First-principles data

- Lu<sub>2</sub>Si<sub>3</sub>O<sub>9</sub> (P-62m): r2SCAN+D3 density 5.36 g/cm³, ΔE vs. competing phases 149 meV per atom
- half-doped lanthanum strontium manganite (I4/mmm): r2SCAN meta-GGA average volume per atom 11 A^3/atom
- vanadium(IV) oxide (C2/m): r2SCAN+U average volume per atom 14 A^3/atom; vs measured: VO2 (P21/c): volume = 9.79 Å³/atom (diffraction)
- Pb<sub>2</sub>O<sub>5</sub>Se (C2/m): r2SCAN+rVV10 K<sub>0</sub> 48 GPa